First-principles data

Task: estimate the DFT-HSE06 result for cubic Co2FePb in Fm-3m.
Answer: lowest q = 0 optical phonon frequency ν_opt (minus sign if imaginary) 125.5 cm-1

Q: What does SG4 give for cubic MgYPdAg in F-43m?
A: The E_form is -0.50 eV atom⁻¹.

Task: estimate the rev-vdW-DF2 result for TiTaCo2Si2 in Amm2 (-3.6% biaxial strain in the (010) plane).
Answer: near-Fermi-level density of states (DOS, window half-width ≈ 0.2 eV) 0.899 states/eV per atom, energy difference ΔE with respect to the unstrained lattice 8.194 meV/atom and average in-plane stress (tensile positive) -0.718 GPa

Q: What does DFT-PBEsol give for rhombohedral BeCd2ZnS4 in R3m (-2.4% uniaxial strain parallel to [11-20])?
A: The V/N is 20.3 Å³/atom.

Task: estimate the optB86b-vdW result for orthorhombic HfGaAl in Imma.
Answer: V/N 16.8 Å³/atom

Task: estimate the HISS result for CrSiTe3 in R-3 (+2.4% uniaxial strain along [1-100], other dimensions held).
Answer: highest spin magnetic moment among all atomic sites 3.549 μ_B
Experimentally, unstrained CrSiTe3 (rhombohedral van der Waals layered, R-3) has an ordered moment of 2.8 μB (single crystal, for Cr, 2 K, isothermal magnetization).

Task: estimate the MACE-MPA-0 (machine-learned potential) result for orthorhombic Ti3Ru in Cmcm (remark: without LO-TO splitting).
Answer: top zone-centre optical mode 260 cm-1

Q: What does r2SCAN+rVV10 give for monoclinic BiSbTe3 in P21/m?
A: The theoretical VBM–CBM gap is 0.64 eV.

Q: What does DFT (LDA) give for rhombohedral K3Ag3Sb2 in R-3m?
A: The electron effective mass m* is 0.19 mₑ.

Task: estimate the rev-vdW-DF2 result for tetragonal YAsTe in P4/nmm (1.5 GPa).
Answer: V/N 24.3 Å³/atom

Q: What does DFT-HSE06 give for rhombohedral Mg2Cd2HgTe5 in R3m (biaxially strained by -2.4% in the (0001) plane) (remark: without LO-TO splitting)?
A: The top zone-centre optical mode is 283 cm-1.

Task: estimate the DFT-PBEsol result for triclinic TlTeS in P1 (biaxially strained by +2.25% in the (001) plane).
Answer: theoretical direct gap Eg,dir 0.670 eV

Q: What does DFT-PBEsol give for orthorhombic MoWB in Cmcm?
A: The electrical resistivity at 300 K is 15.5 μΩ-cm.

Task: estimate the DFT-PBEsol result for hcp Sr.
Answer: near-Fermi-level density of states (DOS, window half-width ≈ 0.2 eV) 1.486 states/eV per atom, avg. Fermi velocity vF 2.236 10⁵ m/s, arithmetic mean of the Voigt and Reuss shear moduli 6.88 GPa, Young's modulus E in the Hill approximation 17.35 GPa, energy relative to the face-centred cubic (fcc) structure 1.99 meV/atom and νH 0.260
In the lab, Sr (fcc, Fm-3m) shows a Young's modulus of 15.7 GPa (300 K, annealed). In the lab, Sr (α (A1), Fm-3m) shows a shear modulus of 6.03 GPa (298 K) and a Poisson's ratio of 0.28 (298 K).

Q: What does DFT-PBEsol give for tetragonal Ga6P2As3Sb in P-4m2 (biaxially strained by +2% in the (001) plane)?
A: The V/N is 23.1 Å³/atom.

Q: What does DFT-HSE06 give for tetragonal SrLa2Se2F4 in I4/mmm?
A: The V/N is 19.1 Å³/atom.